First-principles data

- S₃SeZn₄ (P3m1): PBEsol formation energy -0.78 eV/atom
- AsFeInN (P3m1): PBEsol density of states within about 0.2 eV of the Fermi level 0.484 states/eV per atom
- Gd2CoMnO6 (P21/c): PBE+U net magnetic moment 2.00 μB/atom
- BiLi₂O₆Sb (R3): PBEsol formation energy -1.54 eV/atom
- PtSSe, two-dimensional structure: WC (remark: doubtful) electron affinity 4.73 eV
- Mg2TbCo9 (P63/mmc): PBE volume 13.5 Å³/atom
- PbRuPAs (P3m1): revTPSS (remark: doubtful: it includes the strain energy of another functional's geometry) formation energy 0.19 eV/atom
- CdI2-type vanadium ditelluride: PBE+D3(BJ) volume 23.5 Å³/atom; vs experimental value: VTe2 (C2/m): volume = 24.47 Å³/atom (diffraction)
- S₂Sb₂Te (I4/mmm): PBEsol lowest optical phonon at the zone centre (negative if imaginary) -63.30 cm⁻¹
- NaLiTa₂O₆ (sodium lithium tantalum oxide) (P4/mmm): PBE (remark: doubtful) hole mass (harmonic mean over directions) 1.794 m_e
- AlSb (F-43m), on the lattice of GaSb: SevenNet-l3i5 (machine-learned potential) bulk modulus 57 GPa; vs experimental value: unstrained AlSb (zincblende, F-43m): bulk modulus = 58.2 GPa
- cubic zinc sulphide, +1.5% [110]/[001] shear strain: Stillinger-Weber (force field) (remark: without LO-TO splitting) highest zone-center phonon frequency 474 cm-1; vs experimental value: unstrained ZnS (F-43m): highest zone-centre phonon = 276.9 cm⁻¹ (inelastic neutron scattering at room temperature)
- SSeZr, two-dimensional structure: PBEsol (remark: doubtful) ionization energy 5.80 eV
- Mn₂GaAl₂Ge (manganese gallium aluminum germanide) (P4mm), +1.6% equibiaxial strain in (001): PBEsol density of states within about 0.2 eV of the Fermi level 0.362 states/eV per atom, spin polarisation near the Fermi level -12.98 %, largest spin moment on one atom 2.037 μB
- Bi₂Sb₂Se₃Te₃, two-dimensional structure: PBEsol electron affinity 4.96 eV
- NaBiSe₂ (sodium bismuth selenide) (R3̄m): vdW-DF-cx volume 27.2 Å³/atom
- TaSiC2 (P63mc): r²SCAN elastic constant C33 350.6 GPa, elastic constant C44 81.91 GPa
- hafnium titanate (C2/m), -2.4% equibiaxial strain in (001): PBEsol mean in-plane stress, positive in tension -6.192 GPa
- AgBPb (P6₃/mmc): PET-OMAD-S (machine-learned potential) volume 19.2 Å³/atom
- HfPt₇Si₈ (hafnium platinum silicide) (Pm): MACE-MPA-0 (machine-learned potential) formation energy -0.64 eV/atom
- AsMg₃P (Cmme), uniaxial strain ∥ [001]: +2.4%: PBEsol volume 22.6 Å³/atom
- BaSrHf₂O₆ (barium strontium hafnium oxide) (P4/mmm), +2% strain along the [110] axis, no transverse cell relaxation: GLLB-SC mean electron effective mass 0.56 m_e
- orthorhombic ZnGeN2 (Pna21), +3% uniaxial strain along [010]: PBE volume 11.9 Å³/atom; vs experimental value: unstrained ZnGeN2 (Pna21): volume = 11.40 Å³/atom (diffraction)
- intermetallic MnPt₆Ni₅ (P4/mmm), +2% equibiaxial strain in (001): PET-OMat-S (machine-learned potential) energy relative to the unstrained cell 7.651 meV/atom, mean in-plane stress, positive in tension 1.279 GPa